[r²SCAN] orthorhombic La3PbSn6 (space group Cmmm): bulk modulus = 54 GPa
[r²SCAN+rVV10] Ho3GaTe2 (space group Immm): bulk modulus = 65 GPa
[r²SCAN+rVV10] monoclinic InAsSe (space group P21/m): bulk modulus = 31 GPa
[r²SCAN] CrB-type SrSi (space group Cmcm): bulk modulus = 47 GPa
[r²SCAN+rVV10] cubic BaPb15Se16 (space group Im-3m): bulk modulus = 53 GPa
[r²SCAN] Nb2Pd3Se8 (space group Pbam): bulk modulus = 25 GPa
[r²SCAN+rVV10] cubic LiTiPtAl (space group F-43m): bulk modulus = 150 GPa
[r²SCAN+rVV10] epsilon-indium(II) selenide (space group P-6m2): bulk modulus = 28 GPa; vs expt.: InSe (3-layer polytype, R3m): bulk modulus 35 GPa (ultrasonic measurement)